K3NbSe2Te2 (space group Fmm2) by HISS → calculated direct gap Eg,dir 2.256 eV, hole effective mass (harmonic mean over directions) 0.762 m_0
NaPbHfNbO6 (space group F-43m) by HSE06@PBE → calculated energy gap 4.52 eV
Ti7Mo6 (space group R-3m) by DFT-PBEsol → atomic volume 16.3 Å^3/atom
SnSiO4 (space group P312), +1.5% biaxial strain in the (0001) plane by rigid-ion Morse (force field) → elastic strain energy 3.587 meV per atom, average in-plane stress (σxx + σyy)/2 (tensile > 0) 1.840 GPa
cobalt phosphide (CoP2) (space group Pa-3) by PET-OMat-S (machine-learned potential) (remark: without LO-TO splitting) → highest Γ-point phonon frequency 414 1/cm
barium platinum bismuth oxide (BaPtBiO6) (space group P-31c) by SevenNet-l3i5 (machine-learned potential) → Hill-averaged shear modulus GH 31.31 GPa, Hill-averaged Young's modulus 82.38 GPa, maximum phonon frequency at Γ (simulation cell) 603.3 1/cm, total energy with respect to the P312-ordered phase -1.706 meV per atom, polycrystalline Poisson's ratio ν (Hill average) 0.316, aggregate compressional wave velocity VP 4.108 km s⁻¹
yttrium molybdenum nitride (YMoN3) (space group Ama2) by DFT-r2SCAN → calculated direct gap Eg,dir 1.604 eV
strontium nickel germanide (SrNiGe2) (space group Cmcm) by DFT-r2SCAN → lattice parameter a 4.406 angstrom, b lattice parameter 17.16 angstrom, unit cell dimension c 4.178 angstrom, D_calc 6.132 g/cm³, average nearest-neighbor distance 2.592 angstrom, min. Ge–1NN distance 2.380 angstrom; vs measured: a = 4.429, b = 17.42, c = 4.2 Å (single crystal, single-crystal X-ray diffraction, on the paper's own axes)
Hf-Ni-Ga compound Hf6NiGa2 (space group P-62m) by AM05 → atomic volume 18.6 Å^3/atom
ordered Al0.5Ga0.5S (space group Cm) by TASK (remark: doubtful) → conduction-band effective mass 0.55 m_0
ordered Ga0.5In0.5CrO4 (space group P-3m1) by DFT-PBEsol (remark: without LO-TO splitting) → highest Γ-point phonon frequency 1011 1/cm
SnSSe (space group I212121) by optB88-vdW (remark: doubtful: it relaxed to a cell whose proportions differ from the given one's by over 8%) → conduction-band effective mass 0.23 m_0
Pt-Ni-Ag compound Pt4NiAg (space group P4/mmm), spins ferromagnetic by DFT-PBEsol → calculated energy gap 0.00 eV
platinum germanide (Pt7Ge) (space group Fm-3m) by AM05 (remark: doubtful: it includes the strain energy of another functional's geometry) → formation energy per atom -0.15 eV atom⁻¹
Au2SnSb2 (space group R-3m), -1.5% biaxial strain in the (0001) plane by r2SCAN+SOC → average DOS within approximately ±0.2 eV of the Fermi level 0.436 states/eV per atom
lead bismuth telluride (PbBiTe3) (space group P21/m) by TASK → average DOS within approximately ±0.2 eV of the Fermi level 0.347 states/eV per atom
ordered Nb0.5Ta1.5C (space group C2/m), +1.5% biaxial strain in the (001) plane by MACE-MPA-0 (machine-learned potential) → atomic volume 14.1 Å^3/atom
Sr2Co3O3S2 (space group Pbam) by PET-OMat-S (machine-learned potential) (remark: not the ground state) → compression modulus 79 GPa
magnesium boride (Mg2B3) (space group C2/m), on the lattice of Mg2C3 by DFT-PBEsol (remark: doubtful: a control may not isolate what it is meant to, or may not be quite as described) → average DOS within approximately ±0.2 eV of the Fermi level 0.221 states/eV per atom
Ho-Ga compound HoGa2 (space group Fd-3m) by DFT-PBEsol → atomic volume 18.7 Å^3/atom; vs measured: HoGa2 (P6/mmm): volume 20.51 Å³/atom (diffraction)
Cu2CdGeSeS3 (space group P1), P1 order with 50% unlike pairs by DFT-HSE06 → atomic volume 20.9 Å^3/atom
Ru-Al compound RuAl2 (space group I4/mmm), +1.5% biaxial strain in the (100) plane, other dimensions held by DFT (LDA) → calculated energy gap 0.00 eV; vs measured: unstrained RuAl2 (Fddd): band gap 0.3 eV (polycrystal, 95% dense, Arrhenius fit of resistivity above 500 K)
ordered Cs0.5Rb0.5H (space group P4/mmm) by AM05 → atomic volume 25.3 Å^3/atom
ordered In0.125Ga0.875Se0.625S0.375 (space group P3m1), at 4.5 GPa by PBE0 → calculated energy gap 2.20 eV
C7H11NO4 (space group P21) by HSE06+D3(BJ) → calculated direct gap Eg,dir 6.416 eV
RbFeO6I (space group P312), at 20 GPa by HLE17 → largest on-site spin moment 1.869 μ_B
La-Zn-Ga compound La3Zn2Ga4 (space group C2/m) by DFT-PBEsol → D_calc 6.787 g/cm³, average nearest-neighbor distance 2.745 angstrom, lattice parameter a 10.92 angstrom, b lattice parameter 4.467 angstrom, unit cell dimension c 8.634 angstrom, interaxial angle β in the conventional cell 106.3 degrees
Nb-Mo-Ru compound Nb6MoRu (space group Pmmm) by r2SCAN+rVV10 → average DOS within approximately ±0.2 eV of the Fermi level 0.647 states/eV per atom
S (space group Pm-3m), at 1.5 GPa by DFT (LDA) (remark: doubtful) → average band velocity magnitude at EF 14.87 10⁵ m/s
high-temperature BaSiO3, +2.4% biaxial strain in the (001) plane by DFT-r2SCAN → atomic volume 16.5 Å^3/atom
InGaSe2Te (space group Cm) by rev-vdW-DF2 → atomic volume 28.0 Å^3/atom
ordered LiSn1.5Ge0.5Te3 (space group C2/m) by vdW-DF-cx → average DOS within approximately ±0.4 eV of the Fermi level 0.364 states/eV per atom